{"compound": "K2Si2S5", "space_group": "C2/c", "method": "r²SCAN+rVV10", "modulus of rigidity [GPa]": 9, "Young's modulus [GPa]": 24}
{"compound": "cristobalite-type BPO4", "method": "r2SCAN meta-GGA", "electronic contribution to the dielectric constant": 2.56, "experiment": "electronic permittivity 2.7 (tetragonal I-4, single crystal, in the basal plane, 300 K, FTIR reflectivity)"}
{"compound": "Rb2Cr3Te6", "space_group": "C2/m", "method": "r2SCAN meta-GGA", "ΔEf [eV per atom]": -0.71}
{"compound": "Pt3Pb2Te2", "space_group": "R-3m", "method": "r2SCAN meta-GGA", "bulk modulus K [GPa]": 58}
{"compound": "ZnIn2SnP4", "space_group": "I-42m", "method": "r²SCAN+rVV10", "net magnetization [μB per atom]": 0.00}
{"compound": "defect chalcopyrite HgGa2S4", "space_group": "I-4", "method": "r2SCAN meta-GGA", "modulus of rigidity [GPa]": 23, "Young's modulus [GPa]": 59}
{"compound": "Na3Cu3P2", "space_group": "R-3m", "method": "r2SCAN meta-GGA", "ΔEf [eV per atom]": -0.41}
{"compound": "Zn3Cr3O8", "space_group": "R-3m", "method": "r²SCAN, quasi-harmonic to first order", "average linear CTE at 300 K (r2SCAN) [×10⁻⁶ K⁻¹]": 6.7, "r²SCAN mean coefficient of linear thermal expansion (CLTE) between 300 and 1000 K [×10⁻⁶ K⁻¹]": 8.3, "average Grüneisen parameter at 300 K (r2SCAN)": 1.23, "r2SCAN thermal pressure coefficient at 300 K [MPa/K]": 3.77}
{"compound": "SrLa8Co4", "space_group": "I4/m", "method": "r2SCAN meta-GGA", "modulus of rigidity [GPa]": 8, "Young's modulus [GPa]": 21}
{"compound": "Y3PdO", "space_group": "Pnma", "method": "r2SCAN meta-GGA", "modulus of rigidity [GPa]": 40, "Young's modulus [GPa]": 105}
{"compound": "Sc2ZnN", "space_group": "Cmcm", "method": "r2SCAN meta-GGA", "density [g/cm^3]": 4.66, "ΔE vs. competing phases [meV per atom]": 56, "DOS at EF [per eV per atom]": 0.44}
{"compound": "Fe3Zn", "space_group": "Cmmm", "method": "r²SCAN+DMFT at 600 K with a fixed double counting, paramagnetic, with an assumed rate for phonons", "DMFT-calculated specific electrical resistance at 600 K [μΩ-cm]": 103, "S (DMFT, 600 K) [uV/K]": 0.4}
{"compound": "Tb5AsSe5", "space_group": "C2/m", "method": "phonons alone in r²SCAN, at 300 K", "electron mean free path λ at 300 K (r2SCAN) [nm]": 9.4}
{"compound": "cubic Mg2Ge", "method": "Boltzmann equation in r²SCAN", "proportion of κL due to wave-like phonon tunnelling at 300 K (Boltzmann equation, r2SCAN) [%]": 2.10, "ratio of κL in the most conductive direction to that in the least conductive at 300 K (Boltzmann transport, r²SCAN)": 1.00, "lattice thermal conductivity along the least conductive direction at 300 K (BTE, r2SCAN) [W/m·K]": 10.12, "mean relative phonon linewidth at 300 K (BTE, r2SCAN) [%]": 1.14, "r²SCAN-calculated mean κph at 300 K [W/m·K]": 10.12, "experiment": "thermal conductivity 6.28 W/(m K) (300 K, measured total)"}
{"compound": "Sr2OsO3", "space_group": "Immm", "method": "r2SCAN meta-GGA", "density [g/cm^3]": 7.55, "ΔE vs. competing phases [meV per atom]": 217, "E_coh [eV per atom]": 5.48, "DOS at EF [per eV per atom]": 0.10}
{"compound": "LaPr3PdCu3", "space_group": "Pmm2", "method": "r2SCAN meta-GGA", "density [g/cm^3]": 7.24, "ΔE vs. competing phases [meV per atom]": 18, "DOS at EF [per eV per atom]": 0.80}